We ran LDA on Sn2ZrTiO4S2 in I4mm, tetragonal and found that its K0 is 97 GPa.
We ran AM05 on PdAuSn8 in C222, orthorhombic (remark: doubtful: it includes the strain energy of another functional's geometry) and found that its formation energy per atom is -0.2 eV atom⁻¹.
When InBN2 in C2/m, monoclinic is calculated with MACE-MPA-0 (machine-learned potential) (remark: doubtful: it includes the strain energy of another functional's geometry), the formation energy per atom is 0.0 eV atom⁻¹.
When Ru5Pt in Pmmn (-0.75% biaxial strain in the (001) plane) is calculated with PBEsol, the near-Fermi-level density of states (DOS, window half-width ≈ 0.4 eV) is 0.908 states/eV per atom, the elastic strain energy is 3.460 meV atom⁻¹ and the mean in-plane normal stress in the tension-positive convention is -5.323 GPa.
When Y2GeSnO7 in Cm, monoclinic is calculated with HSE03, the calculated direct band gap is 4.786 eV.
We ran PBE+U on Ca2CrNbO6 in P2_1/m, monoclinic and found that its formation energy per atom is -3.1 eV atom⁻¹.
When YNbO4 in P-4m2 is calculated with r²SCAN (remark: doubtful), the average electron effective mass is 0.69 mₑ.
When MgGeSn2O6 in R3 is calculated with TPSS (remark: doubtful), the average electron effective mass is 0.79 mₑ.
When alpha-NiS in P6_3/mmc, hexagonal is calculated with PBEsol, the formation energy per atom is -0.4 eV atom⁻¹. Measurements on NiS (P63/mmc) find a formation enthalpy of -92.8 kJ/mol (NiAs type, 298 K).
When YGaAlN3 in Cm, monoclinic (uniaxial strain ∥ [100]: -1.5%) is calculated with MACE-MPA-0 (machine-learned potential), the elastic strain energy is 1.526 meV atom⁻¹ and the applied uniaxial stress (σ > 0 for tension) is -2.480 GPa.
When BiSb3Se2Te4 in Imm2 (at 1 GPa) is calculated with r²SCAN, the near-Fermi-level density of states (DOS, window half-width ≈ 0.2 eV) is 0.556 states/eV per atom.
When Na4PNF2 in P3m1, trigonal is calculated with PBE, the lattice parameter a is 3.803 angstrom, the cell parameter along the c axis is 10.84 angstrom, the theoretical density is 2.141 g/cm³, the ⟨dNN⟩ is 2.219 angstrom, the min. Na–1NN distance is 2.198 angstrom and the distance from sodium to the furthest atom in its first coordination sphere is 2.614 angstrom.
When MgIn3 in P4/mmm (started as Cmmm) is calculated with PBE+D3(BJ), the formation energy per atom is 0.0 eV atom⁻¹.
We ran PBEsol on Mo4Cr2CN5 in P3m1, trigonal (under biaxial strain of -2.4% in the (0001) plane) and found that its strain component in the direction normal to (0001) is 1.483 %.
When PbSO3 in P2_1/m, monoclinic (uniaxial strain ∥ [001]: +2%) is calculated with PBEsol, the lattice parameter a is 4.469 angstrom, the b is 5.303 angstrom, the cell parameter along the c axis is 6.429 angstrom, the theoretical density is 6.533 g/cm³, the ⟨dNN⟩ is 1.748 angstrom and the min. S–1NN distance is 1.539 angstrom. When PbSO3 (P21/m) is measured, a = 4.505, b = 5.333, c = 6.405 Å (X-ray diffraction, on the paper's own axes). When unstrained PbSO3 (scotlandite, monoclinic, P21/m) is measured, the density is 6.4 g/cm³ (calculated from X-ray cell).
We ran PBE+D3 on GaInAsBi in P3m1 (remark: doubtful) and found that its elastic modulus C44 is 17.00 GPa, its isotropic Poisson ratio (VRH) is 0.290, its vL (polycrystal) is 3.476 km s⁻¹, its polycrystalline transverse sound velocity is 1.890 km s⁻¹ and its Debye temperature from elastic constants is 199.4 K.
When In2AlAs3 in I-4m2 is calculated with LDA, the V/N is 25 Å³/atom.
We ran EAM (force field) on CoAgCu3 in I4mm, tetragonal and found that its arithmetic mean of the Voigt and Reuss shear moduli is 35.08 GPa, its Young's modulus (Voigt–Reuss–Hill average) is 95.56 GPa, its elastic modulus C11 is 164.6 GPa, its elastic modulus C12 is 64.49 GPa, its elastic modulus C13 is 108.5 GPa and its elastic modulus C33 is 159.9 GPa.
When Ru4Ge3Si in R3, rhombohedral (under biaxial strain of +1% in the (11-20) plane) is calculated with PBE, the V/N is 14 Å³/atom.
We ran PET-OMAD-S (machine-learned potential) on Cu3Au-type Au3Li and found that its vL (polycrystal) is 3.337 km s⁻¹, its polycrystalline transverse sound velocity is 1.627 km s⁻¹ and its Debye temperature from elastic constants is 217.0 K.
When Cd8Se3Te5 in Pm, monoclinic (Pm ordered phase, 50% dissimilar pairs) is calculated with bond-order (force field), the V/N is 31 Å³/atom.
We ran PET-OMAD-S (machine-learned potential) on Ta3Nb5N8 in Imm2 (+1.2% uniaxial strain along [001]) and found that its elastic strain energy is 1.813 meV atom⁻¹ and its applied uniaxial stress (σ > 0 for tension) is 4.680 GPa.
When ZrTiH2 in Pmmm is calculated with SevenNet-0 (machine-learned potential) (remark: without LO-TO splitting), the maximum zone-center phonon frequency (no LO-TO splitting) is 1483 cm-1.
When BaAg2ZrTe4 in Cmm2 (+1% uniaxial strain along [100]) is calculated with PBE, the elastic strain energy is 0.291 meV atom⁻¹ and the applied uniaxial stress (σ > 0 for tension) is 0.262 GPa.